Q: What does hybrid DFT (HSE06) give for Ag$_{2}$La$_{4}$Ru (space group C2/m) (pressure: 6 GPa)?
A: The computed band gap is 0.00 eV.

Q: What does SG4 give for Al$_{2}$Ba$_{3}$In$_{4}$ (space group C2/m) (remark: doubtful: it includes the strain energy of another functional's geometry)?
A: The formation energy is -0.36 eV per atom.

Task: estimate the DFT (r2SCAN) result for OSeSn (space group P3$_{1}$) (under biaxial strain of +1% in the (0001) plane).
Answer: mean electron effective mass 0.29 electron masses

Q: What does r²SCAN+D3(BJ) give for CaF$_{6}$In (space group Fm$\bar{3}$m)?
A: The density of states within about 0.2 eV of the Fermi level is 1.771 states/eV per atom.

Q: What does vdW-DF3-opt1 give for MgPbS2 (space group Pmc21)?
A: The computed band gap is 1.59 eV.

Measurements on unstrained Au3Cd (P4/mmm) find a volume of 17.46 Å³/atom (diffraction).
Q: What does DFT-LDA give for Au$_{3}$Cd (space group I4/mmm) (+1% uniaxial deformation along [110])?
A: The volume is 17.2 Å³ per atom.

Task: estimate the PBEsol+DMFT result for MnPbSr (space group P4/nmm) (remark: not the ground state).
Answer: largest lasting moment of a d shell in the paramagnet 3.745 μB and largest instantaneous moment of a d shell 3.835 μB

Q: What does HSE12s give for BPt$_{6}$Sc$_{2}$ (space group Fm$\bar{3}$m)?
A: The density of states within about 0.2 eV of the Fermi level is 0.538 states/eV per atom.

Task: estimate the GLLB-SC result for Li$_{2}$O (space group Pnma) (under biaxial strain of -1.5% in the (100) plane).
Answer: mean electron effective mass 0.84 electron masses

Task: estimate the DFT (PBEsol) result for Fe3GaCd2 (space group P4/mmm).
Answer: net magnetic moment 1.14 μB per atom

Q: What does N12-SX give for As$_{3}$GeZr$_{2}$ (space group P$\bar{4}$m2)?
A: The computed band gap is 0.00 eV.

When As2Nb (C2/m) is measured, the band gap is 0 eV (a metal, no gap).
Q: What does hybrid DFT (HSE06) give for As$_{2}$Nb (space group C2/m) (starting from the C2/m structure)?
A: The computed band gap is 0.00 eV.

Q: What does DFT (r2SCAN) give for BPd$_{2}$ (space group P6$_{3}$/mmc)?
A: The formation energy is -0.12 eV per atom.

Q: What does hybrid DFT (HSE06) give for Cu6Sn (space group R-3m)?
A: The computed band gap is 0.00 eV.

Task: estimate the MACE-MPA-0 (machine-learned potential) result for Sc4Au3Cu (space group P4/mmm).
Answer: lowest optical phonon at the zone centre (negative if imaginary) 43.93 cm⁻¹

Q: What does DFT (r2SCAN) give for CoNi4 (space group Immm) (on the lattice of RuNi4)?
A: The net magnetic moment is 0.96 μB per atom.

Q: What does MACE-MPA-0 (machine-learned potential) give for AlCNi$_{2}$Ru (space group P4/mmm)?
A: The lowest optical phonon at the zone centre (negative if imaginary) is -51.94 cm⁻¹.

Q: What does PET-OMat-S (machine-learned potential) give for GePt$_{4}$S$_{5}$ (space group R$\bar{3}$m)?
A: The formation energy is 0.01 eV per atom.

Task: estimate the DFT (r2SCAN) result for AgAuPd$_{2}$W$_{2}$ (space group Imma) (pressure: 4 GPa).
Answer: volume 15.7 Å³ per atom

Q: What does revTPSS give for C$_{3}$Ge$_{3}$HfTa$_{5}$ (space group P3m1)?
A: The density of states within about 0.4 eV of the Fermi level is 0.574 states/eV per atom.

Task: estimate the SCAN+rVV10 result for CsRb2RhO4 (space group I-4m2).
Answer: largest spin moment on one atom 0.930 μB

As measured, N2 (Pa-3) has an optical gap of 8.5 eV (film, 6 K, VUV absorption).
Task: estimate the HSE06+D3 result for N (space group P6$_{3}$/mmc).
Answer: computed smallest direct gap 9.332 eV and median energy of the optical transitions 13.95 eV

Task: estimate the DFT (PBEsol) result for GaDyH$_4$F$_2$ (space group I4/mmm, #139).
Answer: largest spin moment on one atom 4.734 μB

Task: estimate the rSCAN result for ordered Ga$_{0.4}$Al$_{0.6}$P (space group Cm) (-0.75% uniaxial deformation along [100]).
Answer: volume 20.4 Å³ per atom